| crystal | symmetry | functional | mean atomic volume [A^3/atom] | experiment |
|---|---|---|---|---|
| LaThB4C2 | R-3m | GGA-PBEsol | 12.3 | - |
| Li2Ba2Mg2Al2GeSiN8 | P1 | r²SCAN | 12.4 | - |
| CoPd2As6 | Pbca | r²SCAN | 17.3 | - |
| dilithium molybdate (Li2MoO4) | I-42d | r2SCAN+U | 12.4 | Li2MoO4 (R-3): volume = 13.49 Å³/atom (150 K, diffraction) |